Computed values

With r²SCAN, we obtain for Y$_3$MnCo$_3$ in C2/m a distance between nearest cobalt atoms of 2.24 Å, a nearest-neighbour Mn–Co distance of 2.48 Å and a nearest-neighbour Y–Co distance of 2.88 Å. Calculations on SrY3Ag4 in P4/mmm with r²SCAN yield a mean Bader atomic volume of strontium of 19.3 Å³, a mean Bader atomic volume of yttrium of 17.9 Å³ and a mean Bader atomic volume of silver of 31.7 Å³. Calculations on C$_{19}$H$_{20}$INO$_3$ in P1 with r²SCAN+rVV10 yield a volume per atom of 9.7 Å3/atom. Measurements on C19H20INO3 (P1) find a volume of 10.02 Å³/atom (100 K, diffraction). With HSE, we obtain for K3Mg2NpS6 in C2/m a calculated band gap of 1.93 eV. Calculations on SrZnO$_2$ in Pnma with r²SCAN yield a 44 component of the elastic stiffness tensor in Voigt notation of 68.3 GPa, a 55 component of the elastic stiffness tensor in Voigt notation of 29.7 GPa and a 66 component of the elastic stiffness tensor in Voigt notation of 51.2 GPa. With r²SCAN+rVV10 shifted to the HSE06 gap, we obtain for Cs3Ca2CdBr9 in P-3m1 a direct absorption edge (α = 1 μm⁻¹) of 4.90 eV, a calculated energy difference ΔE (absorption onset minus band gap) of 0.31 eV, a direct absorption edge (α = 10 μm⁻¹) of 5.26 eV, a 589 nm absorption coefficient due to k-conserving transitions of 0.00 per μm and a theoretical maximum power conversion efficiency of a 0.5 μm thick solar cell from direct absorption of 0.0 %. With r²SCAN, we obtain for La$_5$PtAu$_2$ in Pbam a PDOS(E$_F$) of lanthanum 5d orbitals per eV per atom of La of 1.34, a PDOS(E$_F$) of lanthanum 4f orbitals per eV per atom of La of 0.15, a PDOS(E$_F$) of platinum 5d orbitals per eV per atom of Pt of 0.13 and a PDOS(E$_F$) of gold 5d orbitals per eV per atom of Au of 0.085. Calculations on Pt$_3$Bi$_2$Sb$_2$ in P2$_1$/c with r²SCAN yield an electric field gradient V$_{zz}$ at Bi of -18.6 ×10²¹ V/m², a η of the EFG at Bi of 0.36, a Bi NQCC (absolute value) of 189 MHz, a highest NQR transition frequency for Bi of 31.2 MHz, an electric field gradient V$_{zz}$ at Sb of 12.0 ×10²¹ V/m² and a η of the EFG at Sb of 0.42. Calculations on La2Ga7Al in P-4m2 with r²SCAN yield a DOS(E$_F$) of 0.36 per eV per atom. Calculations on Tb$_2$Cr$_2$C$_3$ in C2/m with r²SCAN yield a DOS(E$_F$) of 0.43 per eV per atom. Calculations on TmV$_6$Sn$_6$ in P6/mmm with r²SCAN yield a Fermi-level DOS including spin-orbit effects of 0.30 per eV per atom. With HSE, we obtain for BiMg$_2$CrO$_6$ in Cmcm a maximum absolute local magnetic moment on Cr (atomic-sphere integration) of 0.77 μ_B. Calculations on Ca$_2$ZnBi$_2$ in Ibam with r²SCAN+rVV10 yield an electric field gradient V$_{zz}$ at Ca of -0.61 ×10²¹ V/m², a η of the EFG at Ca of 0.26, a Ca NQCC (absolute value) of 0.602 MHz, a highest NQR transition frequency for Ca of 0.128 MHz, an electric field gradient V$_{zz}$ at Zn of 1.53 ×10²¹ V/m² and a η of the EFG at Zn of 0.07. With r²SCAN+rVV10, we obtain for C$_{13}$H$_6$F$_5$N in P-1 a hole effective mass at 3° from the c axis of 1.3 mₑ, a hole effective mass at 7° from the normal to the ac plane of 13 mₑ and a m* of holes at 2° from the normal to (100) of 37 mₑ. Calculations on Eu$_5$Pb$_3$ in I4/mcm with r²SCAN yield a volume per atom of 33.7 Å3/atom. Measurements on it find a volume of 33.75 Å³/atom (diffraction). Calculations on Nb(PF6)F4 in P-1 with r²SCAN+rVV10 yield a 44 component of the elastic stiffness tensor in Voigt notation of 6.8 GPa, a 55 component of the elastic stiffness tensor in Voigt notation of 5.2 GPa, a 66 component of the elastic stiffness tensor in Voigt notation of 5.9 GPa, a 14 component of the elastic stiffness tensor in Voigt notation of 2.6 GPa, a 15 component of the elastic stiffness tensor in Voigt notation of -0.7 GPa and a 16 component of the elastic stiffness tensor in Voigt notation of -1.4 GPa. Calculations on Hf$_2$VRh in P4/mmm with r²SCAN yield a G-modulus of 51.2 GPa, a Young's modulus of elasticity of 137 GPa, a Poisson's coefficient ν of 0.34, a theoretical density of 11.9 g/cc, a K of 143 GPa and an elastic anisotropy (universal index) of 0.92. With r²SCAN+rVV10, we obtain for Y6AlTe3Se2 in C2/m a C$_{abs}$/V of a small sphere in water (400–700 nm) of 24 μm²/μm³ and a C$_{abs}$/V of a small sphere in water (700–1350 nm) of 12 μm²/μm³. With r²SCAN+rVV10, we obtain for Na$_2$CeSb$_2$Se$_6$ in C2/m a 46 component of the elastic stiffness tensor in Voigt notation of 4.8 GPa. With r²SCAN+U shifted to the HSE06 gap, we obtain for Sr$_2$CrSnO$_6$ in P4/mmm an ordinary refractive index at 589 nm of 2.18 and a RI at 589 nm (along c) of 2.28. Calculations on CrSbBr$_6$ in C2 with r²SCAN+U+rVV10 yield a conduction-band mass along the layers of 9.1 mₑ, a DOS effective mass m$_d$* of the conduction band of 8.0 mₑ, an effective DOS N$_c$ (T = 300 K) of 5.7e+20 cm^-3, an energy separation to the next conduction band of the same spin of 0.01 eV, an effective mass of holes of 2.7 mₑ and an effective mass of holes within the layers of 2.5 mₑ. Calculations on ZrCu$_4$Zn$_5$ in P4/mmm with r²SCAN yield an imaginary part of the interband dielectric function at 3 eV of 11 and an imaginary part of the interband dielectric function at 5 eV of 6.5. With r²SCAN, we obtain for HfTa2Ru in Immm an imaginary part of the interband dielectric function at 3 eV of 22 and an imaginary part of the interband dielectric function at 5 eV of 12. Calculations on VCoRuIr in Pmmm with r²SCAN yield an imaginary part of the interband dielectric function at 3 eV of 27 and an imaginary part of the interband dielectric function at 5 eV of 8.0.